DFT-r2SCAN run on KF (Fm-3m) finished: lattice parameter along the a axis = 5.317 angstrom, mass density = 2.567 g/cm^3, average nearest-neighbour interatomic distance = 2.658 angstrom, shortest F–neighbor distance in the first coordination shell = 2.658 angstrom, longest center-to-vertex distance in the F coordination polyhedron = 2.658 angstrom [measured: a = 5.34 Å (298 K), density = 2.48 g/cm³ (NaCl type, 293 K)]
PBE+U run on Mn4HfPb5O15 (Cmm2) finished: lattice parameter along the a axis = 5.534 angstrom, b lattice parameter = 27.70 angstrom, c = 4.136 angstrom
DFT-PBEsol run on TaNbN (Cm) finished: lattice parameter along the a axis = 5.261 angstrom, b lattice parameter = 9.114 angstrom, c = 4.935 angstrom, mass density = 12.12 g/cm^3, average nearest-neighbour interatomic distance = 2.140 angstrom, lattice parameter β (conventional cell) = 90.01 degrees
DFT-r2SCAN run on Ge3Sn (P2_1/m), -0.8% biaxial strain in the (001) plane finished: lattice parameter along the a axis = 6.823 angstrom, b lattice parameter = 4.101 angstrom, c = 7.286 angstrom, mass density = 5.483 g/cm^3, average nearest-neighbour interatomic distance = 2.513 angstrom, shortest Sn–neighbor distance in the first coordination shell = 2.581 angstrom
PBE+D3(BJ) run on Mo3WS8 (Pmm2), -3% biaxial strain in the (010) plane finished: lattice parameter along the a axis = 3.055 angstrom, b lattice parameter = 12.21 angstrom, c = 5.292 angstrom, mass density = 6.123 g/cm^3, average nearest-neighbour interatomic distance = 2.382 angstrom, shortest W–neighbor distance in the first coordination shell = 2.383 angstrom
DFT-PBE run on Mn11Nd3B4 (P6/mmm) finished: lattice parameter along the a axis = 5.296 angstrom, c = 10.03 angstrom
DFT-r2SCAN run on Ti2ZrBa3O9 (P4mm), +1% uniaxial strain along [001] finished: lattice parameter along the a axis = 4.070 angstrom, c = 12.31 angstrom, mass density = 6.048 g/cm^3, average nearest-neighbour interatomic distance = 2.155 angstrom
DFT-r2SCAN run on HfZr2Nb2N5 (R3m), -1% uniaxial strain along [0001] finished: lattice parameter along the a axis = 3.198 angstrom, c = 38.56 angstrom, mass density = 8.999 g/cm^3, average nearest-neighbour interatomic distance = 2.235 angstrom, shortest Zr–neighbor distance in the first coordination shell = 2.246 angstrom, longest center-to-vertex distance in the Zr coordination polyhedron = 2.309 angstrom
DFT-PBEsol run on Al6TaTi (Cmmm), -3% biaxial strain in the (001) plane finished: lattice parameter along the a axis = 5.239 angstrom, b lattice parameter = 8.293 angstrom, c = 5.448 angstrom, mass density = 5.482 g/cm^3, average nearest-neighbour interatomic distance = 2.620 angstrom, shortest Ti–neighbor distance in the first coordination shell = 2.620 angstrom
DFT-PBEsol run on NiZr3Si4 (Pm), at 7.5 GPa finished: lattice parameter along the a axis = 5.087 angstrom, b lattice parameter = 3.780 angstrom, c = 6.523 angstrom, mass density = 5.996 g/cm^3, average nearest-neighbour interatomic distance = 2.469 angstrom, first-shell ⟨d⟩ at the Zr site = 2.878 angstrom
DFT-PBEsol run on Zn3SeTe2 (I-4m2), -1.2% uniaxial strain along [001] finished: lattice parameter along the a axis = 4.217 angstrom, c = 17.48 angstrom, mass density = 5.666 g/cm^3, average nearest-neighbour interatomic distance = 2.544 angstrom, shortest Zn–neighbor distance in the first coordination shell = 2.483 angstrom, longest center-to-vertex distance in the Zn coordination polyhedron = 2.605 angstrom
DFT-PBEsol run on Ni6ScC2Te2 (Pm), +1.2% biaxial strain in the (100) plane finished: lattice parameter along the a axis = 6.396 angstrom, b lattice parameter = 3.643 angstrom, c = 7.119 angstrom, mass density = 7.041 g/cm^3, average nearest-neighbour interatomic distance = 2.018 angstrom, shortest C–neighbor distance in the first coordination shell = 1.803 angstrom
DFT-PBE run on Al3Mo4Sc2C3 (Cmcm), -0.8% biaxial strain in the (001) plane finished: lattice parameter along the a axis = 9.318 angstrom, b lattice parameter = 5.342 angstrom, c = 13.63 angstrom, mass density = 5.784 g/cm^3, average nearest-neighbour interatomic distance = 2.261 angstrom, shortest Al–neighbor distance in the first coordination shell = 2.675 angstrom
DFT-PBE run on InMg5 (P-62m), +2.4% biaxial strain in the (0001) plane finished: lattice parameter along the a axis = 5.690 angstrom, c = 5.060 angstrom, mass density = 2.766 g/cm^3, average nearest-neighbour interatomic distance = 3.161 angstrom, shortest In–neighbor distance in the first coordination shell = 3.161 angstrom, longest center-to-vertex distance in the In coordination polyhedron = 3.285 angstrom
DFT-PBEsol run on LiSbS2 (C2/c), +1% biaxial strain in the (100) plane finished: lattice parameter along the a axis = 7.583 angstrom, b lattice parameter = 7.672 angstrom, c = 6.716 angstrom, mass density = 4.008 g/cm^3, average nearest-neighbour interatomic distance = 2.608 angstrom, shortest Li–neighbor distance in the first coordination shell = 2.668 angstrom [measured: LiSbS2 (C2/c): a = 8.021, b = 7.924, c = 6.699 Å (293 K, powder X-ray diffraction, on the paper's own axes)]
DFT-PBEsol run on Bi2PdPtY2 (R3m) finished: lattice parameter along the a axis = 4.692 angstrom, c = 22.95 angstrom, mass density = 10.22 g/cm^3, average nearest-neighbour interatomic distance = 2.862 angstrom, shortest Y–neighbor distance in the first coordination shell = 2.861 angstrom, longest center-to-vertex distance in the Y coordination polyhedron = 2.878 angstrom
DFT-PBE run on Ni2Pt2GeSi3 (P4mm), +1% biaxial strain in the (001) plane finished: lattice parameter along the a axis = 3.392 angstrom, c = 9.753 angstrom, mass density = 9.833 g/cm^3, average nearest-neighbour interatomic distance = 2.341 angstrom, shortest Pt–neighbor distance in the first coordination shell = 2.395 angstrom, longest center-to-vertex distance in the Pt coordination polyhedron = 2.983 angstrom
DFT-PBEsol run on Pt3CoSi4 (Pm) finished: lattice parameter along the a axis = 5.385 angstrom, b lattice parameter = 3.512 angstrom, c = 5.887 angstrom, mass density = 11.28 g/cm^3, average nearest-neighbour interatomic distance = 2.350 angstrom, lattice parameter β (conventional cell) = 90.39 degrees
DFT-PBEsol run on GaCuSe2 (P4/mmm) finished: lattice parameter along the a axis = 3.714 angstrom, c = 5.185 angstrom, mass density = 6.762 g/cm^3, average nearest-neighbour interatomic distance = 2.592 angstrom [measured: GaCuSe2 (chalcopyrite, I-42d): density = 5.56 g/cm³]
DFT-PBE run on Nb2O5 (Cmmm), -2.4% uniaxial strain along [100] finished: lattice parameter along the a axis = 3.759 angstrom, b lattice parameter = 13.38 angstrom, c = 3.886 angstrom, mass density = 4.519 g/cm^3, average nearest-neighbour interatomic distance = 1.936 angstrom, shortest Nb–neighbor distance in the first coordination shell = 1.910 angstrom [measured: unstrained Nb2O5 (phase not stated): density = 4.47 g/cm³]
DFT-PBE run on NiMnP (P-62m) finished: lattice parameter along the a axis = 5.859 angstrom, c = 3.459 angstrom, mass density = 7.007 g/cm^3, average nearest-neighbour interatomic distance = 2.259 angstrom, shortest Mn–neighbor distance in the first coordination shell = 2.335 angstrom, longest center-to-vertex distance in the Mn coordination polyhedron = 2.683 angstrom
DFT-PBE run on SiGe (P2_1/m), +2.4% biaxial strain in the (001) plane finished: lattice parameter along the a axis = 5.733 angstrom, b lattice parameter = 4.069 angstrom, c = 7.871 angstrom, mass density = 3.644 g/cm^3, average nearest-neighbour interatomic distance = 2.416 angstrom, shortest Si–neighbor distance in the first coordination shell = 2.384 angstrom
DFT-PBEsol run on Ta3Nb3Sn2 (Pmm2), +1% uniaxial strain along [100] finished: lattice parameter along the a axis = 5.253 angstrom, b lattice parameter = 5.312 angstrom, c = 5.233 angstrom, mass density = 12.04 g/cm^3, average nearest-neighbour interatomic distance = 2.677 angstrom, shortest Nb–neighbor distance in the first coordination shell = 2.557 angstrom
DFT-PBEsol run on Ge3SiO8 (P2/m) finished: lattice parameter along the a axis = 4.364 angstrom, b lattice parameter = 2.836 angstrom, c = 8.750 angstrom, mass density = 5.734 g/cm^3, average nearest-neighbour interatomic distance = 1.840 angstrom, lattice parameter β (conventional cell) = 90.36 degrees
DFT-r2SCAN run on NbZrN2 (P4/mmm) finished: lattice parameter along the a axis = 3.180 angstrom, c = 4.502 angstrom, mass density = 7.737 g/cm^3, average nearest-neighbour interatomic distance = 2.249 angstrom
DFT-PBEsol run on SnZrPb2O6 (Amm2), -1.5% biaxial strain in the (100) plane finished: lattice parameter along the a axis = 4.171 angstrom, b lattice parameter = 8.086 angstrom, c = 8.179 angstrom, mass density = 8.672 g/cm^3, average nearest-neighbour interatomic distance = 2.125 angstrom, shortest O–neighbor distance in the first coordination shell = 1.985 angstrom
DFT-PBE run on In3GaO6 (Cm), +2.4% biaxial strain in the (001) plane finished: lattice parameter along the a axis = 11.91 angstrom, b lattice parameter = 3.378 angstrom, c = 7.181 angstrom, mass density = 6.163 g/cm^3, average nearest-neighbour interatomic distance = 2.033 angstrom, shortest In–neighbor distance in the first coordination shell = 2.056 angstrom
DFT-PBE run on ZrSi2N4 (Pm), -3.6% uniaxial strain along [010] finished: lattice parameter along the a axis = 7.901 angstrom, b lattice parameter = 2.976 angstrom, c = 7.900 angstrom, mass density = 3.973 g/cm^3, average nearest-neighbour interatomic distance = 1.795 angstrom, shortest Zr–neighbor distance in the first coordination shell = 1.945 angstrom
DFT-PBE run on EuMnO2 (R-3m), +1% biaxial strain in the (0001) plane (remark: not the ground state) finished: lattice parameter along the a axis = 3.456 angstrom, c = 15.92 angstrom, mass density = 7.227 g/cm^3, average nearest-neighbour interatomic distance = 2.363 angstrom, shortest O–neighbor distance in the first coordination shell = 2.327 angstrom, longest center-to-vertex distance in the O coordination polyhedron = 2.470 angstrom
DFT-PBEsol run on Hf5Co4Ni (P4/mmm) finished: lattice parameter along the a axis = 3.114 angstrom, c = 15.49 angstrom, mass density = 13.12 g/cm^3, average nearest-neighbour interatomic distance = 2.685 angstrom, shortest Co–neighbor distance in the first coordination shell = 2.672 angstrom, longest center-to-vertex distance in the Co coordination polyhedron = 2.706 angstrom
DFT-PBEsol run on Nb2SrBa3O9 (P6_3/mmc) finished: lattice parameter along the a axis = 5.988 angstrom, c = 15.86 angstrom, mass density = 5.592 g/cm^3, average nearest-neighbour interatomic distance = 2.152 angstrom, shortest O–neighbor distance in the first coordination shell = 1.876 angstrom, longest center-to-vertex distance in the O coordination polyhedron = 2.153 angstrom [measured: a = 6.064, c = 15.38 Å (diffraction)]
DFT-PBE run on WFe2 (P6_3/mmc) (remark: doubtful) finished: lattice parameter along the a axis = 4.666 angstrom, c = 7.779 angstrom, mass density = 13.38 g/cm^3, average nearest-neighbour interatomic distance = 2.445 angstrom [measured: a = 4.75 Å (hP12)]